Simulation summary

In experiments on LaTaO4 (P21/c), the static permittivity is 21.2 (monoclinic P21/c, ceramic, 300 K, infrared reflectivity fit). We ran DFT (r2SCAN) on monoclinic LaTaO4 in P21/c and found that its static dielectric constant is 62.8.